Computed values

TaCuS<sub>3</sub> [Pnma, no. 62] by HSE06 => calculated least direct gap 1.18 eV [experimental value: optical gap 1.0 eV (roughly, at an unstated temperature, by diffuse reflectance, on a powder)]
In<sub>4</sub>CdP<sub>4</sub>Se [R3m, no. 160] by HSE06 => calculated least direct gap 1.20 eV, density 4.89 g/cm³, energy above competing phases 15 meV/atom
AlHg<sub>2</sub>CuS<sub>4</sub> [I-4, no. 82] by r2SCAN+rVV10 => calculated least direct gap 0.51 eV
MgZrO3 [R3c] by HSE06 => calculated least direct gap 6.53 eV, calculated band gap with spin-orbit coupling 6.49 eV, density 4.75 g/cm³, energy above competing phases 42 meV/atom
MgZrN2 [I41/amd] by HSE06 => calculated least direct gap 1.58 eV
BaLaF5 [P21/c] by r²SCAN => calculated least direct gap 6.95 eV
wakefieldite-(Nd) (neodymium orthovanadate) by HSE06 (remark: 4f levels left out) => calculated least direct gap 4.52 eV [experimental value: band gap 3.72 eV (optical absorption)]
zinc-blende beryllium selenide [F-43m, no. 216] by HSE06 => calculated least direct gap 5.34 eV [experimental value: smallest direct gap 5.5 eV (zincblende, direct gap at zone centre)]
Ca<sub>4</sub>SrO<sub>5</sub> [C2/m, no. 12] by HSE06 => calculated least direct gap 5.48 eV, calculated band gap with spin-orbit coupling 5.15 eV, density 3.76 g/cm³, energy above competing phases 19 meV/atom
Cd<sub>3</sub>MgSe<sub>4</sub> [P-43m, no. 215] by HSE06 => calculated least direct gap 2.00 eV
TaTiKO<sub>5</sub> [Pnma, no. 62] by r2SCANh => calculated least direct gap 4.59 eV, calculated band gap with spin-orbit coupling 4.52 eV, density 5.16 g/cm³, energy above competing phases 21 meV/atom
VZn<sub>2</sub>BiO<sub>6</sub> [P-1, no. 2] by r2SCANh => calculated least direct gap 3.92 eV, density 6.24 g/cm³, energy above competing phases 0 meV/atom [experimental value: band gap 2.4 eV (powder, diffuse reflectance)]
Ga<sub>2</sub>MgSe<sub>2</sub>S<sub>2</sub> [R-3m, no. 166] by HSE06 => calculated least direct gap 2.38 eV
delafossite copper scandium oxide [R-3m, no. 166] by HSE06 => calculated least direct gap 3.65 eV [experimental value: optical gap 3.88 eV (3-layer polytype, powder, UV-vis absorption spectra)]
caesium tungstate (Cs<sub>2</sub>WO<sub>4</sub>) [Pnma, no. 62] by HSE06 => calculated least direct gap 6.17 eV, calculated band gap with spin-orbit coupling 6.17 eV, density 4.97 g/cm³, energy above competing phases -166 meV/atom
Ba3WO6 [Fm-3m] by HSEsol => calculated least direct gap 4.14 eV, density 6.84 g/cm³, energy above competing phases 118 meV/atom
Bi<sub>2</sub>Mg<sub>2</sub>Sr [P-3m1, no. 164] by HSE06 => calculated least direct gap 1.13 eV
Sr2TmTaO6 [Imm2] by HSE06 (remark: 4f levels left out) => calculated least direct gap 5.09 eV
lead disulfide (PbS<sub>2</sub>) [Fd-3m, no. 227] by HSE06 => calculated least direct gap 1.10 eV, calculated band gap with spin-orbit coupling 1.04 eV
ilmenite-type MgSnO3 [R-3] by HSE06 => calculated least direct gap 4.73 eV, calculated band gap with spin-orbit coupling 4.51 eV [experimental value: MgSnO3 (phase not stated): optical gap 3.38 eV (film, direct allowed, spray-deposited from 1:1 Mg:Sn solution, annealed at 500 C, Tauc plot)]
HgAg<sub>2</sub>SiSe<sub>2</sub>S<sub>2</sub> [P1, no. 1] by r2SCANh => calculated least direct gap 1.89 eV, density 5.81 g/cm³, energy above competing phases 29 meV/atom
In<sub>2</sub>TeSe<sub>4</sub> [I4/m, no. 87] by HSE06 => calculated least direct gap 2.21 eV
BeZnGe<sub>2</sub>N<sub>4</sub> [I-4, no. 82] by HSE06 => calculated least direct gap 3.83 eV, calculated band gap with spin-orbit coupling 3.82 eV
Nb<sub>2</sub>Mg<sub>3</sub>O<sub>8</sub> [I4<sub>1</sub>/a, no. 88] by HSE06 => calculated least direct gap 5.35 eV
ZrGeO<sub>3</sub> [R-3, no. 148] by HSE06+D3 => calculated least direct gap 3.69 eV, density 4.66 g/cm³, energy above competing phases 309 meV/atom
RhSbAs [P21/c] by HSE06 => calculated least direct gap 0.74 eV [experimental value: band gap 0.4 eV (ceramic, 300 to 500 K, thermal gap, approximate, resistivity vs temperature)]
WSn<sub>3</sub>O<sub>6</sub> [P1, no. 1] by r²SCAN => calculated least direct gap 1.77 eV
Ba2BiNbO6 [R-3] by HSE06 => calculated least direct gap 3.14 eV [experimental value: Ba2BiNbO6 (double perovskite, R-3): smallest direct gap 3.24 eV (film, UV-vis transmission and reflection)]
MgTe [Fm-3m] by HSE06 => calculated least direct gap 3.04 eV, calculated band gap with spin-orbit coupling 0.77 eV [experimental value: MgTe (zincblende, F-43m): band gap 3.4 eV (direct, low temperature)]
V<sub>3</sub>GaO<sub>9</sub> [C2/m, no. 12] by r2SCAN+U => calculated least direct gap 1.36 eV, calculated band gap with spin-orbit coupling 1.10 eV
tetraarsenic triselenide (As<sub>4</sub>Se<sub>3</sub>) [Pnma, no. 62] by HSE06+D3 => calculated least direct gap 1.76 eV, density 4.96 g/cm³, energy above competing phases 55 meV/atom
ScBiS<sub>3</sub> [Pnma, no. 62] by HSE06 => calculated least direct gap 2.24 eV